Simulation summary

At the HSEsol level, Na2H2OSe in Pm (under an applied pressure of 8 GPa) shows a calculated smallest direct gap of 3.780 eV.
According to HSE06, H4CoO2BrCl in Cm (ferromagnetic) has a calculated electronic band gap of 4.12 eV.
At the PBEsol level, L21 MnCo2Sb shows a largest on-site spin moment of 3.410 μ_B, a ν (Hill average) of 0.315, a longitudinal wave velocity of the polycrystalline aggregate of 5.465 km/s, a polycrystalline transverse sound velocity of 2.843 km/s and a Debye temperature (elastic) of 402.4 K.
According to LDA, InPS4 in I-4 (uniaxially strained by +2% along [100]) has an electron effective mass m* of 0.42 m0.
According to PBEsol, β-SbO2 in C2/c has an electron effective mass m* of 0.77 m0.
According to LDA, a sheet of zirconium tin telluride (ZrSnTe4) has a DOS within ~0.2 eV of E_F of 0.328 states/eV per atom.
According to r2SCAN, copper manganese oxide (CuMnO2) in P-1 has an electron effective mass m* of 1.01 m0.
As measured, MgO (Fm-3m) has a volume of 9.34 Å³/atom (296 K, diffraction). According to PBE, MgO in F-43m has an atomic volume of 12.6 Å^3/atom.
Experimentally, WSi2 (I4/mmm) has a highest zone-centre phonon of 450 cm⁻¹ (film, Raman scattering). At the PBEsol level, tetragonal tungsten disilicide (remark: without LO-TO splitting) shows a highest Γ-point phonon frequency of 452 cm-1.
In experiments on CuAl2 (I4/mcm), the volume is 14.96 Å³/atom (diffraction). At the PBE level, fluorite-type copper dialuminide shows an atomic volume of 16.2 Å^3/atom.
At the PET-OMAD-S (machine-learned potential) level, Ti2MoAl5 intermetallic in Pmm2 shows a ΔE_f of -0.33 eV atom⁻¹.
In the lab, RbCl (Fm-3m) shows a highest zone-centre phonon of 118 cm⁻¹ (film, far-infrared transmission). According to PET-MAD-S 1.6 (machine-learned potential), rock-salt rubidium chloride in Fm-3m (remark: without LO-TO splitting) has a highest Γ-point phonon frequency of 119 cm-1.
According to PBE, barium manganese germanide (Ba3Mn4Ge16) in I4/mmm has an atomic volume of 21.1 Å^3/atom.
At the PBE level, zinc iron oxide (ZnFeO2) in Pmmm (using the CdFeO2 cell parameters) shows a net magnetization of 0.00 μ_B/atom.
Measurements on unstrained InP (zinc blende, F-43m) find a highest zone-centre phonon of 305 cm⁻¹ (single crystal, 300 K, Raman scattering). According to GFN1-xTB (tight binding), wurtzite indium phosphide in P63mc (+2% biaxial strain in (0001), no Poisson relaxation) (remark: without LO-TO splitting) has a highest Γ-point phonon frequency of 317 cm-1.
According to SevenNet-0 (machine-learned potential), tin cadmium oxide (SnCdO2) in P4/nmm (remark: doubtful: it includes the strain energy of another functional's geometry) has a ΔE_f of -1.05 eV atom⁻¹.